Computed values

Q: What does GGA-PBEsol give for Al$_5$C$_3$As (P6$_3$mc, hexagonal)?
A: The cell volume per atom is 13.5 Å3/atom.

Task: estimate the GGA-PBEsol result for In2Hf2O7 (C2/m).
Answer: electron effective mass m* 0.46 m0

Task: estimate the r²SCAN result for Pt$_2$Te$_2$SeS (Pm, monoclinic).
Answer: cell volume per atom 22.8 Å3/atom

Q: What does HSE06@PBE give for a two-dimensional (2D) nanosheet of In$_3$Al$_2$GaSe$_6$?
A: The theoretical energy gap is 2.64 eV.

Q: What does RPBE give for V4CN3 (Pm-3m) (at 7.5 GPa)?
A: The ν (Hill average) is 0.264, the polycrystalline longitudinal sound velocity is 9.733 km/s, the transverse acoustic velocity v$_T$ in polycrystalline form is 5.512 km/s and the Debye temperature (elastic) is 885.0 K.

Q: What does GGA-PBEsol give for alpha-germanium telluride (at 1 GPa)?
A: The theoretical energy gap is 0.43 eV.
Measurements on GeTe (R3m) at ambient pressure find an optical gap of 0.8 eV (crystalline, approximate absorption edge, probably Burstein-shifted above the true gap).

Task: estimate the r²SCAN result for Ta$_6$ZrC$_7$ (Immm, orthorhombic).
Answer: enthalpy of formation -0.79 eV/atom

Q: What does GGA-PBEsol give for AgInPCl (P3m1)?
A: The cell volume per atom is 25.6 Å3/atom.

Task: estimate the GGA-PBE result for CaTiO2Se (P4/mmm).
Answer: enthalpy of formation -2.31 eV/atom

Q: What does GGA-PBEsol give for Nb$_3$Cr$_2$N$_5$ (C2/m, monoclinic) (+3.6% biaxial strain in the (100) plane)?
A: The magnetization M is 0.53 Bohr magnetons per atom.

Q: What does r²SCAN give for Ni$_2$PAs (Amm2, orthorhombic) (remark: doubtful: it includes the strain energy of another functional's geometry)?
A: The total energy minus that of the Amm2 configuration in which 39% of pairs are unlike is 8.526 meV/atom.

Task: estimate the r²SCAN result for S (sulfur) (P3$_1$21, trigonal) (remark: doubtful: it relaxed to a cell whose proportions differ from the given one's by over 8%).
Answer: cell volume per atom 27.6 Å3/atom
Experiment gives S (Fddd) a volume of 25.78 Å³/atom (diffraction).

Task: estimate the MACE-MPA-0 (machine-learned potential) result for RuCo$_2$IrSi$_8$ (Pmmm, orthorhombic).
Answer: bulk elastic modulus 169 GPa

Q: What does MACE-MPA-0 (machine-learned potential) give for La$_2$ScFeO$_6$ (R$\bar{3}$, rhombohedral)?
A: The cell volume per atom is 13.0 Å3/atom.

Task: estimate the GGA-PBEsol result for Ag$_2$CuAl (Cm, monoclinic) (Cm order with 50% unlike pairs).
Answer: cell volume per atom 14.9 Å3/atom

Task: estimate the GGA-PBE result for ScGaAlN3 (Cmmm).
Answer: electron effective mass m* 0.24 m0

Q: What does HSE06@PBE give for AsIn3O6 (R3)?
A: The theoretical minimum vertical band gap is 3.222 eV.

Task: estimate the HSE result for a two-dimensional (2D) nanosheet of SbInSe$_2$Te.
Answer: theoretical energy gap 1.10 eV

Task: estimate the rev-vdW-DF2 result for In$_2$NP (P$\bar{3}$m1, trigonal).
Answer: electronic density of states near the Fermi level (within about 0.2 eV) 0.401 states/eV per atom and average v$_F$ 6.734 10⁵ m/s

Q: What does HSE06@PBE give for HfSiC$_2$ (R3m, rhombohedral) (+1.5% uniaxial strain along [1-100], other dimensions held)?
A: The theoretical energy gap is 2.00 eV.

Task: estimate the PET-MAD-S 1.6 (machine-learned potential) result for rutile tin dioxide.
Answer: cell volume per atom 12.1 Å3/atom
In the lab, it shows a volume of 11.92 Å³/atom (diffraction).

Task: estimate the r2SCAN+rVV10 result for face-centered cubic gold.
Answer: cell volume per atom 17.4 Å3/atom
Measurements on it find a volume of 16.88 Å³/atom (293 K, diffraction).

Task: estimate the GGA-PBE result for Cu$_2$PbNP (P4/mmm, tetragonal).
Answer: electronic density of states near the Fermi level (within about 0.2 eV) 0.656 states/eV per atom

Task: estimate the PBE+U result for LiMgNiF$_6$ (P$\bar{3}$1c, trigonal).
Answer: enthalpy of formation -2.85 eV/atom

Task: estimate the SCAN result for a sheet of Sn2Ge2S3Te (remark: doubtful: it includes the strain energy of another functional's geometry).
Answer: enthalpy of formation -0.22 eV/atom

Q: What does GGA-PBEsol give for Rb$_3$K$_3$Cu$_2$O$_2$ (P$\bar{4}$m2, tetragonal) (remark: doubtful: the gap is so narrow that the bands may be inverted)?
A: The hole eff. mass (directional harmonic avg.) is 1.118 m0.

Task: estimate the PBE0@PBE result for SnGe$_2$SiO$_8$ (Pmmm, orthorhombic) (+1.5% biaxial strain in the (001) plane, other dimensions held).
Answer: theoretical energy gap 3.47 eV

Q: What does SevenNet-l3i5 (machine-learned potential) give for matlockite-type BaFCl (P4/nmm)?
A: The C44 is 15.03 GPa, the ν (Hill average) is 0.318, the polycrystalline longitudinal sound velocity is 3.667 km/s, the transverse acoustic velocity v$_T$ in polycrystalline form is 1.896 km/s and the Debye temperature (elastic) is 218.0 K.
Experiment gives it a C44 of 20.4 GPa (sound velocities).

Task: estimate the GW (G₀W₀@PBEsol) result for c-hafnium oxide.
Answer: theoretical energy gap 5.36 eV
Measurements on HfO2 (phase not stated) find a band gap of 5.68 eV.

Task: estimate the DFT-LDA result for PbGeSi4N8 (R3m).
Answer: volumetric mass density 6.279 g cm⁻³, avg. NN distance r$_{NN}$ 1.873 Å, unit-cell edge length a 5.673 Å, unit cell dimension c 14.35 Å and average Pb-site bond length (6 nearest neighbors) 2.135 Å

Task: estimate the LAK result for CuAlAs$_2$P$_2$ (C2, monoclinic) (-1% biaxial strain in the (001) plane).
Answer: theoretical minimum vertical band gap 1.586 eV

Q: What does r²SCAN give for V$_3$Mn$_3$Sn$_2$ (Pm, monoclinic) (at 5 GPa) (remark: doubtful)?
A: The electronic density of states near the Fermi level (within about 0.2 eV) is 0.663 states/eV per atom, the electron spin polarization in an energy window around E$_F$ is 11.75 % and the maximum local spin moment is 2.662 μ_B.